Crystal	Symmetry	Case	Method	Remark	Result	measured
AlBr adsorbed on Mo(111)	-	-	detailed balance with unit sticking on RPBE//rev-vdW-DF2	the same calculation in rev-vdW-DF2 missed its lab check on binding energies; some starts fell apart, so it may be short-lived	log10(k_d/s⁻¹) for desorption at 200 °C -16.6; log10(k_d/s⁻¹) for desorption at 300 °C -10.9; log10(k_d/s⁻¹) for desorption at 400 °C -7.0	-
the reaction O2* → 2 O* on Rh(111) precovered with 1.9 acac per nm²	-	1.57 nm² cell, acac: acetylacetonate	rev-vdW-DF2	this method missed its lab check on clean surfaces' barriers; the clean surface's value is doubtful; the clean surface's cell may differ in width	transition-state energy relative to that on the clean surface, both referenced to the gas phase -0.11 eV	-
clean tungsten (110) surface	-	ordered monolayer of the alcohol C12H26O (R-OH → RO* + ½ H2, R = dodecyl), 3.54 molecules per nm², 1 per cell	optB88-vdW on rev-vdW-DF2 geometries	not checked against measurements	per-molecule reaction energy ΔE_r (from the uncoated surface and gaseous reactant, ΔE_r < 0 favorable) -2.94 eV	-
CoSi	#198	Co_{i} defect	r²SCAN	this method missed its lab check on diffusion in compounds	migration energy barrier 1.39 eV; E_a of diffusion including the defect formation energy, stoichiometric compound at 300 °C 5.86 eV	-
interstitial C near the interface of SiO2 on the polar faces of 4H-SiC	-	1.0 Å into the amorphous SiO2 from interface 1, the Si face, (0001), of 4H-SiC against SiO2, bonded to 1 H + 1 O + 1 Si at charge +2, bonded to 1 O + 3 Si at charge -2	TASK	one site in one model; includes a wider rearrangement of the stack; the defect moves or rebonds away from this site; the same calculation in HSE06 missed its lab check	effective correlation energy U_eff at charge state 0 4.76 eV; effective correlation energy U_eff at charge state -1 -1.06 eV	-
non-crystalline InGaZnO4 formed by cooling at 270 kelvin per picosecond	-	O atom (bonded to 1 In, 1 Ga and 1 Zn; 2.38 Å from the defect) at interstitial H (charge -1; as H on metal; nearest metals Ga at 1.6 Å, Ga at 2.2 Å, In at 2.2 Å, Ga at 2.8 Å and Zn at 3.0 Å)	r²SCAN	not checked against measurements; a learned potential made the glass; usually not the lowest form at this charge; without the cell's charged background, about 0.2 eV higher per unit of positive charge; with the core hole its sign may differ	initial-state O 1s core-level binding energy shift relative to the O average in the defect-free film 0.07 eV; defect-induced initial-state shift in the O 1s binding energy of the same atom 0.01 eV	-
Si	#227	under a constant hydrostatic pressure of 4 GPa, in tension along [111], other stresses relaxed, stress and strain counted from the hydrostatic state	r²SCAN	-	interatomic distance for the most elongated Si–Si neighbor pair under 0% tensile strain 2.326 Å; interatomic distance for the most elongated Si–Si neighbor pair under 1% tensile strain 2.339 Å; interatomic distance for the most elongated Si–Si neighbor pair under 2.5% tensile strain 2.360 Å; interatomic distance for the most elongated Si–Si neighbor pair under 5% tensile strain 2.399 Å; interatomic distance for the most elongated Si–Si neighbor pair under 7.5% tensile strain 2.443 Å; interatomic distance for the most elongated Si–Si neighbor pair under 10% tensile strain 2.492 Å	-
tetragonal (P42/nmc) HfO2 with La on 9.38% of the cation sites and P on 9.38% of the cation sites	-	stress-free, one quasi-random Hf26La3P3O64 cell	r²SCAN	the same calculation in r2SCAN+rVV10 missed its lab check; the tetragonal cell is distorted, and is tetragonal only on average	average low-frequency dielectric constant at constant strain 30.0; ε_min^S (static, smallest principal value) 25.1; intermediate principal static κ at fixed strain 30.7; maximum principal value of the clamped static dielectric tensor (constant strain) 34.1	-
CaNi2Si	P63/mmc	-	r²SCAN	-	unit cell dimension a 3.962 Å; cell length c 9.834 Å	a = 4.004, c = 9.886 Å
Hf0.5Zr0.5O2:La,Ta (3.12 and 3.12 cat%, respectively) in the monoclinic P21/c phase	-	stress-free, one quasi-random Hf15Zr15LaTaO64 cell	PBEsol	-	average low-frequency dielectric constant at constant strain 20.1; ε_min^S (static, smallest principal value) 16.4; intermediate principal static κ at fixed strain 20.9; maximum principal value of the clamped static dielectric tensor (constant strain) 23.1	-
gaseous Si2Cl6⁻	-	doublet, anion of: hexachlorodisilane (HCDS)	ωB97X-D3(BJ)	-	lowest Hirshfeld spin on a single terminal Cl at the Si centre 0.03; maximum Hirshfeld spin population on a single terminal Cl atom bonded to the central Si 0.12	-
TiN (100), bare	-	reaction MoF6 → MoF6* (between the inhibitors) at a full inhibitor layer of butanal (bound by butanal → C4H7O* + ½ H2; 5.6 per nm²), 1.78 nm² cell	rev-vdW-DF2//r2SCAN+rVV10	not checked against measurements; the top may be a constrained point on the way into the layer	apparent barrier (transition state vs. separated reactants) -0.29 eV	-
hydrogen atom adsorbed on the clean (110) facet of IrO2	-	coverage 0.83 per nm²	RPBE	the same calculation in r2SCAN+rVV10 missed its lab check; the thin slab distorts	adsorption energy (negative if bound) -3.48 eV; adsorption energy referenced to half a gas-phase H2 molecule -1.19 eV	-
gaseous SiH(NMe2)2	-	name: bis(dimethylamido)hydridosilicon	CCSD(T)//ωB97X-D3(BJ)	not checked against measurements	ionisation energy (vertical) 6.61 eV; adiabatic ionization energy 5.38 eV; vertical electron affinity 0.27 eV; adiabatic electron affinity (AEA) 1.06 eV; anion vertical detachment energy 1.96 eV	-
gaseous Al(OMe)3	-	name: trimethoxoaluminium	PBE0-D3(BJ)//ωB97X-D3(BJ)	not checked against measurements	ionisation energy (vertical) 9.75 eV; adiabatic ionisation potential (AIP) for forming the rearranged cation 8.92 eV	-
solid MgCl2	R-3m	etch reaction MgCl2(s) + 2 N2H4(g) → MgCl2(N2H4)2(g)	RPBE//r2SCAN+rVV10	only r2SCAN+rVV10 has a lab check's verdict	ΔE_rxn per atom removed (overall reaction) -0.43 eV	-